[PBE] GaCo, thin (110)-oriented layer, about 12 Å thick, with Ti for the outermost Ga: mean distance to the nearest neighbour = 2.470 Å, height between the outermost atoms = 10.44 Å, distance from a replaced site to the nearest atom of the rest of the film = 2.514 Å
[PBE] LuBi2O4Cl (space group P4/mmm), Ti substituting for Bi, 25% Ti: net spin moment of the cell = 1 μB, largest spin moment on one atom = 0.499 μB
[PBE] TiZrHf2N4 (space group No. 10), Sn-on-Ti substitution (SnTi), 1 in 4: density of states within about 0.4 eV of the Fermi level = 0.375 states/eV per atom
[PET-OMat-S (machine-learned potential)] RuNiSi4 (space group C2/m), (100) surface, 12.5 Å film: surface energy = 1.23 J/m2
[SevenNet-0+D3(BJ) (machine-learned potential)] BO2N (space group No. 25), 2D sheet, 3 layers: cleavage energy = 0.04 J/m2
[PBE] Al4Ga3InN8 (space group No. 1): energy of mixing from GaAlN2 and InAlN2 in the Cm structure = 14.89 meV/atom
[LDA] SnMg (100) surface (space group No. 59), 7.1 Å film: mean distance to the nearest neighbour = 2.823 Å, distance between the film's outermost nuclei = 6.119 Å, shortest distance between two atoms = 2.748 Å
[PBE] NiCo4Si10 (space group No. 2), neutral Si-site vacancy (VSi) (site 5 of 5), 30-atom cell: density of states within about 0.4 eV of the Fermi level = 0.341 states/eV per atom
[PBE] ZnCdSSe (11-20) surface (space group No. 156), 8.2 Å film: calculated band gap = 1.90 eV [experimental value: Cd0.5Zn0.5S0.5Se0.5 (wurtzite, P63mc): band gap 2.43 eV (film, 300 K, optical transmission)]
[HSE06@PBE] 3R-MoSe2, 2D sheet, 1 layer (remark: doubtful: the step to a band edge, which was taken from another method's bands, may not hold here): calculated band gap = 2.11 eV [experimental value: MoSe2 (3-layer polytype, R3m): optical gap 1.4 eV (nanostructure, 2 layers, 4 K, photoluminescence)]
[PBE] KS (space group No. 189), Br-on-S substitution (BrS) (site 2 of 2), 16.7% Br (remark: doubtful): net spin moment of the cell = 0.500 μB, largest spin moment on one atom = 0.205 μB
[revPBE+SOC] bcc Ta (001) surface, 10.0 Å film: calculated band gap = 0.00 eV [experimental value: bulk Ta (Im-3m): band gap 0 eV (a metal, no gap)]
[GFN1-xTB (tight binding)] HfGeSi4N8 (space group No. 82): calculated band gap = 2.21 eV
[PBEsol] ordered Hf0.25Zr0.75N (space group No. 221), neutral Zr-site vacancy (VZr), 32-atom cell: density of states within about 0.4 eV of the Fermi level = 0.310 states/eV per atom
[revPBE] TiVSi4 (space group Amm2), (010) surface, 6.9 Å film: density of states within about 0.2 eV of the Fermi level = 0.537 states/eV per atom
[PBE] RbNaLi2O2 (space group Pmn21), (100) surface, 5.2 Å film: ionization potential = 2.70 eV